{"compound": "orthorhombic VMnO4", "space_group": "Imma", "system": "start: r²SCAN", "method": "spin-polarised G0W0 from r2SCAN (with PBEsol+U's spin-orbit coupling added)", "QP gap Eg (G0W0/r2SCAN, with spin-orbit interaction) [eV]": 2.04, "exchange splitting of the conduction band edge from G0W0 on top of r2SCAN including spin-orbit coupling [eV]": 0.00, "energy of the lowest unoccupied d level above the conduction band minimum (G0W0 on r2SCAN, with SOC) [eV]": 0.00}
{"compound": "cubic Sn4In3Fe3", "space_group": "Im-3m", "method": "r²SCAN", "formation energy [eV atom⁻¹]": 0.15}
{"compound": "Mg2MnF6", "space_group": "P-31m", "method": "the RPA on the spins' coupling (on r2SCAN+U's orbitals)", "remark": "too small to rank the orders", "RPA ferromagnetic stabilization energy [meV per magnetic atom]": 0.0}
{"compound": "tetragonal InHg2AgSe4", "space_group": "I-42m", "method": "HSE", "computed electronic band gap [eV]": 0.36}
{"compound": "4H-SrMnO3", "space_group": "P63/mmc", "method": "r2SCAN+U", "formation energy [eV atom⁻¹]": -2.55}
{"compound": "orthorhombic IrHfGe", "space_group": "Pnma", "system": "NM calculation", "method": "r²SCAN", "shear modulus of elasticity [GPa]": 95.9, "E [GPa]": 250}
{"compound": "MgZn3O4", "space_group": "Pm-3m", "method": "r²SCAN", "compression modulus [GPa]": 186}
{"compound": "hexagonal Fe6Si2B", "space_group": "P-62m", "system": "j: 0.6, double counting: fixed, bands: pbesol, kelvin: 600", "method": "PBEsol+DMFT at 600 K with J = 0.6 eV and a fixed double counting, paramagnetic", "band gap of the paramagnetic state from DMFT [eV]": 0.0, "DMFT mass renormalization": 2.38, "γ per formula unit (DMFT) [mJ/(mol K²)]": 146.4, "largest long-lived local moment of the paramagnet along a single axis from dynamical mean-field theory [Bohr magnetons]": 1.12, "largest single-axis instantaneous local moment from dynamical mean-field theory [Bohr magnetons]": 1.92}
{"compound": "tetragonal ZnBeSi2P4", "space_group": "I-4", "method": "AFQMC on cohesion (with the RPA's size correction)", "auxiliary-field QMC cohesive energy E_coh [eV atom⁻¹]": 3.98, "fraction of the cohesive energy due to electron correlation [%]": 43}
{"compound": "L12 Cu3Au", "space_group": "Pm-3m", "experiment": "volume 13.08 Å³/atom (diffraction)", "method": "r²SCAN", "cell volume per atom [Å³/atom]": 13.0}
{"compound": "tetragonal Ga3Fe5Ge2", "space_group": "P4/mmm", "system": "double counting: fixed, bands: r2scan, kelvin: 600", "method": "r2SCAN+DMFT at 600 K with a fixed double counting", "DMFT magnetic-ion character of the band-edge states (lesser of the two edge values, 0 if there is no gap or a broad band defines it) [%]": 0.00, "average long-lived magnetic moment of the Fe atoms from DMFT [Bohr magnetons]": 1.82}
{"compound": "trigonal Al2BaC2", "space_group": "P-3m1", "method": "r²SCAN", "shear modulus of elasticity [GPa]": 91, "E [GPa]": 214}
{"compound": "Cu2ZnSiS4", "space_group": "Pc", "experiment": "Cu2ZnSiS4 (Pmn21): volume 18.26 Å³/atom (296 K, diffraction)", "method": "HSE", "cell volume per atom [Å³/atom]": 18.4}
{"compound": "rhombohedral Ni7Ca2(10-11)", "space_group": "R-3m", "method": "r²SCAN", "surface energy γ [J/m^2]": 1.55}
{"compound": "orthorhombic GaCoMg(021)", "space_group": "Cmcm", "method": "r²SCAN", "surface energy γ [J/m^2]": 1.36}
{"compound": "white elemental phosphorus", "space_group": "P-1", "method": "diffusion Monte Carlo on cohesion (with LDA's fixed nodes, against r2SCAN+rVV10)", "change in cohesive energy on going from DFT to diffusion QMC [eV atom⁻¹]": -0.18}
{"compound": "rhombohedral Al2CaAs2", "space_group": "R-3m", "method": "r2SCAN+rVV10", "magnetization M [μ_B/atom]": 0.00}
{"compound": "aluminate sodalite Al6Sr4O12S(110)", "method": "r²SCAN", "remark": "may be polar", "surface energy γ [J/m^2]": 1.35}
{"compound": "trigonal Ag3PO4 (silver(I) phosphate)", "space_group": "P-3m1", "method": "an optimally tuned hybrid (PBE-based)", "tuned short-range exact-exchange mixing parameter [%]": 37.4, "quadratic spread of the Wannier function used to tune the functional [Å²]": 1.03}
{"compound": "VCr2C2", "space_group": "Cmcm", "system": "(001) surface, no spin", "method": "GGA-PBEsol", "surface energy γ [J/m^2]": 2.68}
{"compound": "chalcopyrite BeGeP2", "method": "derived from G0W0 from HSE06", "G0W0 correction to the HSE06 band gap [eV]": 0.35}
{"compound": "CaMgAsF", "space_group": "P4/nmm", "method": "diffusion Monte Carlo on cohesion (with LDA's fixed nodes, against r2SCAN)", "change in cohesive energy on going from DFT to diffusion QMC [eV atom⁻¹]": -0.09}
{"compound": "TiV2O4", "space_group": "Fd-3m", "method": "PBEsol+DMFT at 600 K", "DMFT magnetic-ion character of the band-edge states (lesser of the two edge values, 0 if there is no gap or a broad band defines it) [%]": 25}
{"compound": "orthorhombic IrTi3N", "space_group": "Cmcm", "method": "GGA-PBEsol", "formation energy [eV atom⁻¹]": -1.24}